DFT results

We ran r2SCAN meta-GGA on HfTiNb<sub>2</sub>Si<sub>4</sub> (Pmmm) and found that its volume is 15.8 A^3/atom.
When LaCe<sub>2</sub>In<sub>2</sub> (Imm2) (uniaxially strained by +1.6% along [100]) is calculated with PET-OMat-S (machine-learned potential), the volume is 30.6 A^3/atom.
When arsenic trichloride (AsCl<sub>3</sub>) (R-3) (external pressure of 8 GPa) is calculated with rev-vdW-DF2, the volume is 20.4 A^3/atom.
In the lab, Cu2HfTe3 (C2/m) shows a volume of 24.42 Å³/atom (diffraction). We ran BEEF-vdW on Cu<sub>2</sub>HfTe<sub>3</sub> (C2/m) and found that its volume is 25.8 A^3/atom.
We ran rev-vdW-DF2 on VMo2PtS8 (P2/m) and found that its volume is 17.9 A^3/atom.
We ran PET-OMat-S (machine-learned potential) on CrTaNbN<sub>3</sub> (P3m1) and found that its volume is 10.1 A^3/atom.
When SnTeS<sub>4</sub> (P1) is calculated with r²SCAN+D3(BJ), the volume is 23.9 A^3/atom.
We ran r²SCAN+rVV10 on In<sub>2</sub>Ga<sub>2</sub>P<sub>3</sub>As (Pm) ((001)-plane biaxial strain: +1.5%) and found that its volume is 23.9 A^3/atom.
We ran PET-OMat-S (machine-learned potential) on ordered AlAs<sub>0.4</sub>Sb<sub>0.6</sub> (R-3m) (uniaxially strained by -1% along [0001]) and found that its volume is 21.5 A^3/atom.
We ran MACE-MPA-0 (machine-learned potential) on Hf<sub>5</sub>Ga<sub>4</sub> (P6<sub>3</sub>/mcm) and found that its volume is 18.8 A^3/atom.
When ZrIr<sub>3</sub>Ge<sub>2</sub>Si<sub>2</sub> (Pm) is calculated with HSE06 hybrid DFT, the volume is 16.6 A^3/atom.
We ran PET-OMat-S (machine-learned potential) on Co<sub>2</sub>Sb<sub>3</sub> (R-3c) and found that its volume is 19.5 A^3/atom.
In experiments on unstrained VPt3 (I4/mmm), the volume is 14.58 Å³/atom (diffraction). We ran r2SCAN meta-GGA on D022 VPt3 (I4/mmm) (-3% uniaxial strain along [001]) and found that its volume is 14.6 A^3/atom.
We ran PET-OMat-S (machine-learned potential) on Nb<sub>4</sub>Ge<sub>3</sub> (I4/mmm) and found that its volume is 17.3 A^3/atom.
When stannite-type copper cadmium tin sulfide is calculated with vdW-DF-cx, the volume is 21.4 A^3/atom.
When L12 ScIr<sub>3</sub> (Pm-3m) (external pressure of 2 GPa) is calculated with BEEF-vdW, the volume is 15.3 A^3/atom.
We ran N12 on TaRh (Pmma) and found that its volume is 15.5 A^3/atom.
When YAgCuIn (F-43m) is calculated with r2SCAN meta-GGA, the volume is 19.6 A^3/atom.
We ran PET-MAD-S 1.6 (machine-learned potential) on La<sub>4</sub>SeS<sub>3</sub>O<sub>4</sub> (Cm) (external pressure of 6 GPa) and found that its volume is 18.6 A^3/atom.
We ran DFT (PBEsol) on K3OsS4 (I4/mmm) and found that its volume is 25.4 A^3/atom.
We ran DFT (PBEsol) on CaPdMg<sub>6</sub> (P4/mmm) and found that its volume is 25.0 A^3/atom.
When CSi<sub>5</sub> (C222) is calculated with MACE-MPA-0 (machine-learned potential), the volume is 16.3 A^3/atom.
When NaAgGaBO<sub>4</sub> (I-4) is calculated with r2SCAN meta-GGA, the volume is 10.9 A^3/atom.
When CdCu<sub>3</sub>S<sub>3</sub>Se (Pmm2) is calculated with r2SCAN meta-GGA, the volume is 19.8 A^3/atom.
When CuInSnTeSe<sub>3</sub> (P1) is calculated with r2SCAN meta-GGA, the volume is 28.4 A^3/atom.
We ran r²SCAN+rVV10 on ZrPtSe<sub>2</sub>Te<sub>2</sub> (P-3m1) and found that its volume is 25.4 A^3/atom.
We ran r2SCAN meta-GGA on Cu<sub>2</sub>HgTiSeTe<sub>3</sub> (Cm) and found that its volume is 27.5 A^3/atom.
We ran r2SCAN meta-GGA on BaZrTi<sub>2</sub>O<sub>7</sub> (C2) and found that its volume is 15.3 A^3/atom.
Measurements on unstrained ZrSe3 (P21/m) find a volume of 23.74 Å³/atom (diffraction). We ran GFN1-xTB (tight binding) on zirconium triselenide (ZrSe<sub>3</sub>) (P2<sub>1</sub>/m) ((001)-plane biaxial strain: +3%) and found that its volume is 22.8 A^3/atom.
In experiments on C3H4I2O2 (P21/c) at ambient pressure, the volume is 16.35 Å³/atom (130 K, diffraction). When C<sub>3</sub>H<sub>4</sub>I<sub>2</sub>O<sub>2</sub> (P2<sub>1</sub>/c) (external pressure of 0.5 GPa) is calculated with HSE06+D3, the volume is 16.0 A^3/atom.
When NbPt (P4/nmm) is calculated with SCAN, the volume is 16.7 A^3/atom.
We ran PET-OMAD-S (machine-learned potential) on lithium arsenate (Li<sub>3</sub>AsO<sub>4</sub>) (P-43n) ((001)-plane biaxial strain: -3%) and found that its volume is 9.9 A^3/atom.